Calculated properties

* Al2PBi in R-3m: SevenNet-l3i5 (machine-learned potential) volume 21.4 Å³/atom
* cubic LaCo4Si12 in Im-3: PBE formation energy -0.18 eV/atom
* orthorhombic Hf3N2O3 in Cmcm, 8 GPa: PBE lattice constant a 4.003 Å, lattice constant b 10.39 Å, lattice constant c 10.40 Å, density 9.389 g/cm³, mean distance to the nearest neighbour 2.065 Å, shortest distance from Hf to its first shell of neighbours 2.042 Å
* cubic perovskite BZO, (110) biaxial strain, ε = +1.6%: LDA calculated band gap 2.99 eV; vs measured: unstrained BaZrO3 (perovskite, Pm-3m): band gap 5.0 eV (powder, optical spectroscopy)
* Fe3Co4Ni in Amm2: MEAM (force field) volume 11.4 Å³/atom
* monoclinic YAl3O6 in C2/m, (001) biaxial strain, ε = -1.2%: vdW-DF-cx mean electron effective mass 0.41 m_e
* orthorhombic ordered Ta0.25Nb0.75Sb in Pmm2: MACE-MPA-0+D3(BJ) (machine-learned potential) volume 20.8 Å³/atom
* monoclinic IrPt3Ge2Si2 in Pm, (001) biaxial strain, ε = +3%: PBE lattice constant a 5.778 Å, lattice constant b 3.780 Å, lattice constant c 5.984 Å, density 12.44 g/cm³, mean distance to the nearest neighbour 2.455 Å, shortest distance from Pt to its first shell of neighbours 2.399 Å
* HfWO5 in Pm, -1.5% biaxial strain in the (100) plane: PBEsol calculated smallest direct gap 1.101 eV
* orthorhombic TiPd martensite, +4.5% axial strain along [010] at fixed cross-section: r2SCAN density of states within about 0.2 eV of the Fermi level 1.215 states/eV per atom, mean Fermi velocity 2.730 10⁵ m/s, energy relative to the unstrained cell 23.45 meV/atom, uniaxial stress, positive in tension 9.762 GPa
* orthorhombic NbZrV2Si4 in Pmm2, 12 GPa: r2SCAN lattice constant a 3.505 Å, lattice constant b 7.039 Å, lattice constant c 4.582 Å, density 5.851 g/cm³, mean distance to the nearest neighbour 2.473 Å, shortest distance from Si to its first shell of neighbours 2.403 Å
* monoclinic ZrGe2SiS8 in C2/m: r2SCAN density of states within about 0.4 eV of the Fermi level 0.097 states/eV per atom
* orthorhombic TiMo in Cmmm, -0.8% uniaxial strain parallel to [010]: EAM (force field) (remark: doubtful: it relaxed to a cell whose proportions differ from the given one's by over 8%; without LO-TO splitting) highest zone-center phonon frequency 294 cm-1
* 1T-tantalum(IV) sulfide: LDA volume 17.7 Å³/atom; vs measured: TaS2 (Fmm2): volume 35.06 Å³/atom (diffraction)
* tetragonal Pb2TiSnO6 in P4/mmm: PBE (remark: without LO-TO splitting) highest zone-center phonon frequency 697 cm-1
* cubic In3GaBr3 in Pm-3m: PET-OMat-S (machine-learned potential) shear modulus (Hill average) 17.79 GPa, Young's modulus (Hill average) 44.61 GPa, elastic constant C11 72.29 GPa, elastic constant C12 9.15 GPa, elastic constant C44 11.88 GPa, Poisson's ratio (Hill average) 0.254
* trigonal ordered Ge0.75Si0.25 in P-3m1, (11-20) biaxial strain, ε = +2%: GFN1-xTB (tight binding) volume 24.4 Å³/atom
* monoclinic ordered Ta1.5Nb0.5O5 in Pm: PBE (remark: doubtful) mean electron effective mass 0.48 m_e
* orthorhombic TbFeIn2Al2 in Cmcm: PBE volume 19.9 Å³/atom
* rhombohedral Na2FI in R-3m: PBE volume 23.8 Å³/atom
* Li2O in Pn-3m: HSE06 calculated band gap 4.20 eV; vs measured: Li2O (Fm-3m): band gap 8.0 eV (single crystal)
* tetragonal HfZr2TiO8 in I-4, (001) biaxial strain, ε = +3%: HSE06 calculated band gap 4.82 eV
* tetragonal hafnium germanate in P4/mmm: TPSS (remark: doubtful: it includes the strain energy of another functional's geometry) formation energy -2.22 eV/atom
* orthorhombic Pt3Cu in Pmmm, 5 GPa: PET-MAD-S 1.6 (machine-learned potential) volume 14.2 Å³/atom
* MgCd2ZnS4 in P3m1, -1% uniaxial strain along [1-100]: BLYP mean electron effective mass 0.18 m_e
* cubic CsLaTiNbO6 in F-43m: r2SCAN density of states within about 0.2 eV of the Fermi level 0.224 states/eV per atom
* beta′-AgZn, sheared by +2.25% between the [001] and [110] axes: PET-MAD-S 1.6 (machine-learned potential) energy relative to the unstrained cell 1.546 meV/atom, shear stress 1.398 GPa
* trigonal SnSi5C6 in P3m1, (0001) biaxial strain, ε = +1.5%: PBE mean electron effective mass 0.41 m_e
* orthorhombic Hf2N2S in Immm: PBE formation energy -1.84 eV/atom
* monoclinic ordered Ga0.5Al0.5Sb in Cm, -0.8% uniaxial strain parallel to [001]: PET-OMAD-S (machine-learned potential) volume 28.7 Å³/atom
* rhombohedral ordered GeS0.5Se0.5 in R-3m: PBE volume 21.3 Å³/atom
* YScGa4N6 in Cm: B3LYP calculated band gap 4.34 eV